hybrid DFT (HSE06) run on rhombohedral sodium metaniobate [R3c, no. 161] finished: computed least direct gap = 4.30 eV, computed band gap with spin-orbit coupling = 4.27 eV; vs experiment: NaNbO3 (Pbcm): smallest direct gap 4.45 eV (295 K, spectroscopic ellipsometry), band gap 3.4 eV (approximate typical value)